formula	symmetry	system	method	remark	result	lab value
cubic MgPdZn2	Fm-3m	-	PET-OMat-S (machine-learned potential)	-	single-crystal elastic constant C11 87.90 GPa; single-crystal elastic constant C12 91.68 GPa; single-crystal elastic constant C44 71.74 GPa	-
rhombohedral GaAl2B2N5	R3m	-	revPBE	-	hole eff. mass (directional harmonic avg.) 0.692 m_e	-
Hf4TaC5	I4/mmm	-	DFT-PBEsol	-	volume 11.9 Å³ per atom	-
TaWTe3S	-	two-dimensional crystal	DFT-PBEsol	-	work function Φ 5.00 eV	-
trigonal SnSi5C6	P31m	-	DFT-r2SCAN	-	calculated bandgap 2.83 eV	-
Sb2Te3	-	sheet	LAK	without LO-TO splitting	top zone-centre optical mode 167 cm⁻¹	-
hexagonal SiGe	P-6m2	-	DFT (LDA)	without LO-TO splitting	top zone-centre optical mode 474 cm⁻¹	Si0.5Ge0.5 (diamond-type random alloy, Fd-3m): highest zone-centre phonon = 490 cm⁻¹ (film, 300 K, Raman scattering)
tetragonal lanthanum niobate	P-4m2	-	DFT-PBEsol	-	calculated bandgap 1.36 eV	LaNbO4 (monoclinic fergusonite, C2/c): band gap = 4.35 eV (powder, UV-vis diffuse reflectance)
monoclinic Ga3PAs2	Cm	-2.4% axial strain in the [001] direction	PBE+D3(BJ)	-	calculated bandgap 0.81 eV	-
beta-silicon nitride	-	(10-10) in-plane biaxial strain of -2%	PW91	-	hole eff. mass (directional harmonic avg.) 1.051 m_e	-
rhombohedral NiClI	R3m	-	PBE+D3(BJ)	-	magnetization M 0.67 Bohr magnetons per atom	-
BaPbZr2O6	P4/mmm	-	DFT-PBEsol	-	lowest optical phonon frequency at Γ (imaginary shown as negative) -97.63 cm⁻¹	-
NaLiAsPN4	I-4	-1.5% uniaxial strain along [001]	HSE06@PBE	-	calculated min. direct gap 5.971 eV	-
orthorhombic Fe2CoPt	Cmmm	-	DFT-PBEsol	-	magnetization M 1.84 Bohr magnetons per atom	-
trigonal NbReS2Se2	P3m1	-	rev-vdW-DF2	-	formation energy per atom -0.67 eV atom⁻¹	-
A15 Mo3Pt	Pm-3n	-1.6% uniaxial strain along [111]	DFT-PBEsol	-	N(E) within ~0.2 eV of EF 0.998 states/eV per atom; E_strained − E_unstrained 1.778 meV per atom; uniaxial stress (+ tensile, − compressive) -2.465 GPa	-